Cd2 Mg1 Te4 Zn1 in Amm2, orthorhombic by PBE0@PBE → calculated band gap E_g 2.35 eV
O5 Ta2 in Cmmm, orthorhombic, (100)-oriented surface, 5.8 Å thick film by PW91 → calculated band gap E_g 2.04 eV [measured: bulk O5 Ta2 (phase not stated): band gap = 3.9 eV]
I1 La1 O1 in P4/nmm, tetragonal, two-dimensional structure, number of layers: 2 by HSE06@PBE → calculated band gap E_g 5.27 eV [measured: bulk I1 La1 O1 (P4/nmm): band gap = 4.82 eV (powder, diffuse reflectance)]
wurtzite GaP in P63mc, (10-10) surface, 13.3 Å film by HSE06@PBE → calculated band gap E_g 2.03 eV [measured: GaP (P63mc): band gap = 2.19 eV (nanostructure, film, 10 K, photoluminescence excitation)]
Sb1 Sc1 Se1 Te2, two-dimensional structure by r2SCAN → calculated band gap E_g 1.06 eV
InS in P63/mmc, sheet, 1 layer by PBE+D3(BJ) → calculated band gap E_g 1.89 eV [measured: bulk InS (orthorhombic, Pnnm): band gap = 2.11 eV (single crystal, 10 K, optical absorption)]
Hf3ZrCN in Amm2, (010) surface, 15.1 Å film by r2SCAN → calculated band gap E_g 0.00 eV
Ag2 Al2 Cu1, film with its surfaces parallel to the (001) planes, ~9 Å thick ({110} of the parent tetragonal lattice), outermost Ag replaced by Ni by optB88-vdW → calculated band gap E_g 0.00 eV
C1 Sn1 Te1 Zn1 in R3m, rhombohedral by PBEsol → calculated band gap E_g 0.00 eV
In1 Mo3 Se3 in P6_3/m, hexagonal, (0001)-oriented surface, 4.5 Å thick film by r2SCAN → calculated band gap E_g 0.00 eV [measured: bulk In1 Mo3 Se3 (P63/m): band gap = 0 eV (a metal, no gap)]
Au1 W1 in Pm-3m, cubic by PBE → calculated band gap E_g 0.00 eV
ScN, (110) film, about 10 Å thick by revPBE → calculated band gap E_g 0.43 eV
La1 O1 Sb1 Se2 in P4/nmm, tetragonal by HSEsol (remark: doubtful: the step to a band edge, which was taken from another method's bands, may not hold here) → calculated band gap E_g 0.23 eV [measured: band gap = 1.0 eV (powder, diffuse reflectance)]
Al1 Ga1 La2 O6 in R-3, rhombohedral, (11-20)-oriented surface, 5.4 Å thick film by PBE+D3(BJ) → calculated band gap E_g 3.41 eV
BaHCl, (100) film, about 9 Å thick, with Ca for the outermost Ba by PBE0@PBE → calculated band gap E_g 5.91 eV
Nb1 Ta1 in Pm-3m, cubic, (110)-oriented surface, 13.9 Å thick film by LDA → calculated band gap E_g 0.00 eV
Ba1 Ca1 Li1 Mg1 Zn2 in Pm, monoclinic by WC → calculated band gap E_g 0.00 eV
Hf1 Zr1, film with its surfaces parallel to the (11-20) planes, ≈8 Å thick, Hf → Ga substitution at the outermost Hf sites by LDA → calculated band gap E_g 0.00 eV
Hf1 O4 Ti1 in Pmc2_1, orthorhombic by HSE03 → calculated band gap E_g 4.00 eV [measured: Hf1 O4 Ti1 (orthorhombic, Pbcn): optical gap = 3.42 eV (film, annealed, indirect allowed transition, XPS Hf:Ti 0.38:0.62, optical absorption)]
rhombohedral CsGeBr3 in R3m, rhombohedral, (11-20)-oriented surface, 8.0 Å thick film by PBE → calculated band gap E_g 2.58 eV
Al2 As1 B3 In1 Sb5 in P1, triclinic by WC (remark: doubtful: the gap is so narrow that the bands may be crossed or inverted) → calculated band gap E_g 0.06 eV
CaAl2Si2, (11-20) film, about 8 Å thick, with Mg for the outermost Ca by optB88-vdW (remark: doubtful: the gap is so narrow that the bands may be crossed or inverted) → calculated band gap E_g 0.14 eV
Mo4 Re1 S10 in Cm, monoclinic, two-dimensional structure, number of layers: 2 by r2SCAN → calculated band gap E_g 0.00 eV
As1 In3 P2 in Imm2, orthorhombic, (010)-oriented surface, 6.4 Å thick film by MS2 → calculated band gap E_g 0.62 eV